- orthorhombic Cu4MgCaO6 (Pmm2): PET-OMat-S (machine-learned potential) (remark: without LO-TO splitting) maximum zone-center phonon frequency (no LO-TO splitting) 583 1/cm
- tetragonal Fe2MnSi (P4/mmm): DFT (r2SCAN) cell volume per atom 11.8 A^3/atom; vs expt.: Fe2MnSi (Fm-3m): volume 10.92 Å³/atom (diffraction)
- rhombohedral AgNaC2N2 (R-3m): DFT (PBEsol) extinction coefficient at 193 nm 0.443
- monoclinic Sn4AgAuNiCo (Cm): HISS calculated bandgap energy 0.00 eV
- monoclinic InTlCl6 (C2), under biaxial strain of -3.6% in the (001) plane, other dimensions fixed: PBEsol+D3(BJ) (remark: doubtful) hole effective mass m_h* harmonically averaged over directions 2.044 m_e
- rhombohedral Hf4Ca3SrSb8 (R-3m), external pressure of 6 GPa: DFT (PBEsol) density of states within about 0.4 eV of the Fermi energy 0.249 states/eV per atom
- Co3GeSi (Cmcm), no spin: DFT (r2SCAN) cell volume per atom 11.7 A^3/atom
- monoclinic InB3NP3 (Pm), external pressure of 3 GPa: DFT (PBEsol) (remark: doubtful) index of refraction n for 589 nm light 3.398, extinction coefficient at 589 nm 1.607
- trigonal NbTa2SiC4 (P3m1): DFT (r2SCAN) density of states within about 0.2 eV of the Fermi energy 0.453 states/eV per atom
- tetragonal Pd6MnTi (P4/mmm): DFT (PBEsol) density of states within about 0.2 eV of the Fermi energy 0.738 states/eV per atom, electron spin polarization in an energy window around E_F 19.05 %, largest local spin magnetic moment μ_spin 3.845 Bohr magnetons, magnetocrystalline anisotropy per atom (positive favours an easy axis over an easy plane) -0.011 meV/atom, magnetocrystalline anisotropy energy density (positive for an easy axis) -0.123 MJ/m³, orbital magnetic moment of the most magnetic element 0.011 Bohr magnetons
- carbon dioxide phase III, uniaxial strain ∥ [100]: +2.4%: GLLB-SC calculated bandgap energy 11.34 eV
- monoclinic Hg2Ca3As4 (C2/m), constrained to the Ca3Zn2As4 lattice: DFT (r2SCAN) mean NN distance 2.712 Å, average Hg-site bond length (4 nearest neighbors) 2.713 Å
- KNi2S2 (I4/mmm): DFT (PBEsol) density of states within about 0.2 eV of the Fermi energy 1.118 states/eV per atom, G_VRH 27.00 GPa, Hill Young's modulus E_H 68.88 GPa, second-order elastic constant C11 109.7 GPa, second-order elastic constant C12 29.11 GPa, second-order elastic constant C13 34.63 GPa
- monoclinic Al8AuPd7 (Cm): DFT (PBEsol) formation enthalpy -0.70 eV/atom
- tetragonal PbRhIrSc3 (I4/mmm), I4/mmm atomic arrangement with 80% mixed pairs: DFT (PBEsol) density of states within about 0.4 eV of the Fermi energy 0.571 states/eV per atom, energy relative to the I4/mmm ordering with 100% unlike pairs 1.722 meV/atom
- Zn3CdSn4As6Sb2 (P1): DFT (PBEsol) cell volume per atom 27.3 A^3/atom
- hexagonal SrKSb (P63/mmc): DFT (PBEsol) (remark: without LO-TO splitting) maximum zone-center phonon frequency (no LO-TO splitting) 146 1/cm
- tetragonal GaBN2 (P-4m2), uniaxial strain ∥ [110]: +1%: DFT (PBEsol) cell volume per atom 8.4 A^3/atom
- PbZrO3 (Pbam): hybrid DFT (HSE06) calculated bandgap energy 3.92 eV
- tetragonal PbRuBa2S6 (P4/mmm), external pressure of 2 GPa: DFT (PBEsol) net magnetization 0.30 μB per atom
- orthorhombic Al2Cu3Mn (Cmmm), external pressure of 8 GPa: DFT (PBEsol) calculated bandgap energy 0.00 eV
- hexagonal Bi2Al2Ca (P63/mmc), constrained to the CaIn2Bi2 lattice: hybrid DFT (HSE06) calculated bandgap energy 0.00 eV
- orthorhombic CaB2S4 (Cccm): DFT (r2SCAN) cell volume per atom 18.0 A^3/atom
- AlB2-type Ga2Ba (P6/mmm): SOGGA11 calculated bandgap energy 0.00 eV